Computed values

compound  symmetry  system  measured  theory  remark  ΔEf [eV per atom]
rhombohedral TlGa₃AlSb₅  R3m, #160  -  -  WC  doubtful: it includes the strain energy of another functional's geometry  -0.04
Sn2CGe  R3m  -  -  LAK  doubtful: it includes the strain energy of another functional's geometry  0.70
monoclinic CoPd₃Ge₂Si₂  Pm, #6  -  -  DFT-PBE  -  -0.44
Rh2Co4CuAl7  Amm2  -  -  MACE-MPA-0 (machine-learned potential)  -  -0.68
tetragonal Hf₃TiC₂N₂  P4mm, #99  -  -  SCAN  doubtful: it includes the strain energy of another functional's geometry  -1.55
HgCuBr2  P-4m2  -  -  PET-OMat-S (machine-learned potential)  doubtful: it includes the strain energy of another functional's geometry  -0.06
rhombohedral ordered Mg₀.₂Cd₀.₈O  R3̄m, #166  -  -  DFT-PBE  -  -1.32
tetragonal Sr₂InTaO₆  P4/mmm, #123  -  -  SevenNet-0+D3(BJ) (machine-learned potential)  -  -2.72
rhombohedral RhCu  R3̄m, #166  -  -  DFT-PBE  -  0.07
Sr2MnBiO6  Fm-3m  -  -  DFT-r2SCAN  doubtful: it includes the strain energy of another functional's geometry  -2.25
InScAl4N6  P3m1  -  -  DFT-PBEsol  -  -1.22
rhombohedral FeCo₃Ni  R3m, #160  -  -  DFT-PBEsol  -  0.03
LuTaO4  P2/c  -  -  DFT-PBE  -  -3.30
orthorhombic ordered CdS₀.₈Se₀.₂  Immm, #71  -  -  MACE-MPA-0 (machine-learned potential)  -  -0.50
orthorhombic ordered RuCl₁.₅I₁.₅  Amm2, #38  -  -  DFT-r2SCAN  doubtful: it includes the strain energy of another functional's geometry  -0.52
Cu3Au-type VPt₃  -  -  VPt3 (I4/mmm): formation enthalpy = -110 kJ/mol (direct synthesis calorimetry at 1473 K)  DFT (LDA)  -  -0.44
RuCu2Al6  I4/mmm  -  -  MACE-MPA-0 (machine-learned potential)  -  -0.25
rhombohedral InAlAsSb  R3m, #160  -  -  MACE-MPA-0 (machine-learned potential)  -  -0.23
hexagonal perovskite BaVS₃  -  -  -  DFT-PBE  -  -1.40
cubic La₁₂Ni₆Pb  Im3̄, #204  -  -  DFT-PBE  -  -0.32
monoclinic Pt₂HfSi  P2₁/m, #11  -  -  r²SCAN+rVV10  doubtful: it includes the strain energy of another functional's geometry  -0.90
tetragonal Ag₂InTaO₅  P4mm, #99  -  -  DFT-PBEsol  doubtful: it includes the strain energy of another functional's geometry  -1.30
cubic Ge₅C₃  P4̄3m, #215  -  -  DFT-r2SCAN  -  0.57
monoclinic Hf₂TiNiSi₈  Pm, #6  -  -  DFT-PBE  doubtful: it includes the strain energy of another functional's geometry  -0.40
tetragonal NiSe  P4/nmm, #129  -  NiSe (phase not stated): formation enthalpy = -14.1 kcal/mol (298 K)  SevenNet-0 (machine-learned potential)  doubtful: it includes the strain energy of another functional's geometry  -0.23
tetragonal YPd₃Ge  P4mm, #99  -  -  PET-MAD-S 1.6 (machine-learned potential)  -  -0.79
rhombohedral HfMoCSi  R3m, #160  -  -  DFT-PBEsol  -  -0.45
Ta₂NiSe₅  -  nanosheet  -  DFT-PBEsol  -  -0.73
hexagonal WAsBr  P6̄m2, #187  -  -  rev-vdW-DF2  -  0.15
trigonal Sn₂PbTe₃  P3̄m1, #164  -  -  DFT-PBE  -  -0.32
orthorhombic Fe₂Co₃Pt₃  Pmmm, #47  -  -  DFT-PBE  -  -0.14
monoclinic LaYTa₂O₈  C2, #5  -  -  DFT (LDA)  doubtful: it includes the strain energy of another functional's geometry  -3.63